Computed values

| Formula | Space group | System | Theory | Remark | Result | experimental value |
|---|---|---|---|---|---|---|
| SrYAl4 | F-43m | +1% biaxial strain in the (110) plane | PET-OMAD-S (machine-learned potential) | - | lowest optical phonon frequency at Γ (imaginary shown as negative) 125.9 cm⁻¹ | - |
| orthorhombic La1 Pd1 Rh1 Y1 | #38 | - | DFT-r2SCAN | - | volume per atom 23 A^3/atom | - |
| D03-ordered Fe3Al | - | -1% biaxial strain in the (001) plane | DFT-HSE06 | doubtful: the run may have ended in a false, metastable or unconverged electronic or spin state | lowest optical phonon frequency at Γ (imaginary shown as negative) 163.1 cm⁻¹ | - |
| trigonal B2 In1 N3 | #156 | - | DFT-PBEsol | - | lowest optical phonon frequency at Γ (imaginary shown as negative) 62.38 cm⁻¹ | - |
| Pt2SSe | P-4m2 | - | DFT-HSE06 | - | lowest optical phonon frequency at Γ (imaginary shown as negative) 103.7 cm⁻¹ | - |
| hexagonal Ni3Sn | - | -2.4% uniaxial strain along [1-100] | DFT-PBEsol | - | volume per atom 12 A^3/atom | unstrained Ni3Sn (P63/mmc): volume 12.89 Å³/atom (diffraction) |
| B20 PtAl | #198 | - | r²SCAN-L | - | volume per atom 15 A^3/atom | - |
| cubic Cr1 Cu4 In1 | #216 | - | DFT-r2SCAN | - | lowest optical phonon frequency at Γ (imaginary shown as negative) 91.43 cm⁻¹ | - |